rutile tungsten dioxide; PBEsol (remark: without LO-TO splitting); ω_max(Γ) 742 cm^-1
CsCl-type RbI (Pm-3m), +1% biaxial strain in the (001) plane; PET-MAD-S 1.6+D3(BJ) (machine-learned potential) (remark: without LO-TO splitting); ω_max(Γ) 67 cm^-1; vs expt.: RbI (Fm-3m): highest zone-centre phonon = 76 cm⁻¹ (film, far-infrared transmission)
ordered Hf0.25Zr0.75Se2 (P-3m1, trigonal); PBE+D3(BJ); unit-cell parameter a 7.469 angstrom; lattice constant c 6.047 angstrom; calculated density 6.162 g/cc; average nearest-neighbor distance ⟨d_NN⟩ 2.675 angstrom; minimum first-shell distance around Hf 2.669 angstrom; longest Hf bond length in the first coordination shell 2.669 angstrom
Ta2GeTe (Imm2, orthorhombic), -3% isotropic strain within the (010) plane; CHGNet 0.3.0 (machine-learned potential) (remark: doubtful: it relaxed to a cell whose proportions differ from the given one's by over 8%); strain energy E_s 9.041 meV/atom; average in-plane stress (tensile positive) -2.003 GPa
rutile GeO2 (P42/mnm), +2.4% biaxial strain in the (001) plane, other dimensions held; GW (G₀W₀@PBE); calculated smallest valence-to-conduction band gap at the same k-point 3.009 eV; vs expt.: unstrained GeO2 (rutile, P42/mnm): band gap = 4.68 eV
cerium zinc copper oxide CeZnCuO4 (I4mm, tetragonal), lattice parameters set to CeCdCuO4 values; r2SCAN; average nearest-neighbor distance ⟨d_NN⟩ 2.043 angstrom; average nearest-neighbor distance at the 8-coordinate Zn site 2.589 angstrom
ordered InP0.5As0.5 (P-4m2, tetragonal); PET-OMAD-S (machine-learned potential); V/N 27 A^3/atom
Ge (Ia-3); r2SCAN; density of electronic states g(E) within roughly 0.2 eV on either side of the Fermi level 0.152 states/eV per atom
FeLiSbO4 (Pnma, orthorhombic); LDA (remark: not the ground state); density of electronic states g(E) within roughly 0.4 eV on either side of the Fermi level 0.382 states/eV per atom; spin polarization ratio near the Fermi energy -71.02 %; max. atomic spin moment m_s 3.644 μ_B
W4CoAg (R-3m); PBEsol; V/N 16 A^3/atom
ordered Ga0.5Al0.5N (P3m1, trigonal); GW (G₀W₀@PBE); calculated bandgap 4.3 eV
barium palladium nickel arsenide BaPdNiAs2 (I-4m2, tetragonal); RPBE; density of electronic states g(E) within roughly 0.2 eV on either side of the Fermi level 0.760 states/eV per atom
rock-salt tin telluride, +1.5% isotropic strain within the (001) plane; HSE06 (remark: doubtful: the gap is so narrow that the bands may be crossed or inverted); calculated bandgap 0.1 eV; vs expt.: unstrained SnTe (rock salt, Fm-3m): band gap = 0.18 eV
gallium aluminum phosphide GaAl2P3 (I-4m2, tetragonal), -2% isotropic strain within the (100) plane; PBE0@PBE; calculated smallest valence-to-conduction band gap at the same k-point 3.008 eV
InGaMgO4 (R3m), +2.4% shear strain between [1-100] and [0001]; r2SCAN; calculated smallest valence-to-conduction band gap at the same k-point 3.111 eV
Co2Ag2In3Al3 (Pm), -3% biaxial strain in the (001) plane; vdW-DF-C09; average in-plane stress (tensile positive) -4.137 GPa